Calculated properties

| formula | space group | system | theory | remark | result | experiment |
|---|---|---|---|---|---|---|
| LiMgZrAu | F-43m | - | PBEsol | - | volume 17.5 Å³/atom | - |
| MgSO4 | I-4 | -1% uniaxial strain along [001] | PET-OMat-S (machine-learned potential) | - | volume 17.8 Å³/atom | unstrained MgSO4 (Pnma): volume = 11.35 Å³/atom (diffraction) |
| TlPN2 | Fd-3m, #227 | - | GAM | doubtful | static dielectric constant 34.5 | - |
| HfScRh2Cu2Si4 | C222, #21 | - | r2SCAN+SOC | - | formation energy -0.73 eV/atom | - |
| HfTiAl2 | P4/mmm | - | HSE06 | - | volume 17.5 Å³/atom | - |
| ordered Sn0.25Ge0.75Te | P3m1, #156 | - | rVV10 | - | lowest optical phonon at the zone centre (negative if imaginary) 37.94 cm⁻¹ | - |
| Ca2As | I4/mmm, #139 | - | PBEsol | - | volume 26.4 Å³/atom | - |
| AgCuPS4 | I-4, #82 | -4.5% biaxial strain in the (001) plane, other dimensions held | AM05 | - | density of states within about 0.2 eV of the Fermi level 0.711 states/eV per atom | - |
| Li2CdSiSeS2Te | P1, #1 | - | r2SCAN | - | formation energy -0.96 eV/atom | - |
| PdInSb | Fmmm, #69 | - | MACE-MPA-0 (machine-learned potential) | without LO-TO splitting | highest zone-center phonon frequency 151 cm-1 | - |
| YCu2Si2 | I4/mmm | - | HSE06 | - | formation energy -0.63 eV/atom | - |
| hexagonal antiperovskite Ba3NSb | - | - | PBEsol | - | formation energy -0.94 eV/atom | - |
| InAl2AsPSb | C2, #5 | - | PET-MAD-S 1.6 (machine-learned potential) | - | volume 25.7 Å³/atom | - |
| TaV2N3 | R32, #155 | - | PBEsol | - | density of states within about 0.2 eV of the Fermi level 0.113 states/eV per atom; shear modulus (Hill average) 252.8 GPa; Young's modulus (Hill average) 613.0 GPa; elastic constant C11 638.9 GPa; elastic constant C12 217.4 GPa; elastic constant C13 150.7 GPa | - |
| r-boron nitride | R3m, #160 | +2% biaxial strain in the (0001) plane | r2SCAN+rVV10 | without LO-TO splitting | highest zone-center phonon frequency 1256 cm-1 | unstrained BN (rhombohedral, ABC stacking, R3m): highest zone-centre phonon = 1366 cm⁻¹ (powder, Raman spectroscopy) |
| ZrS2 | R-3m | - | r2SCAN+rVV10 | - | lowest optical phonon at the zone centre (negative if imaginary) 160.0 cm⁻¹ | - |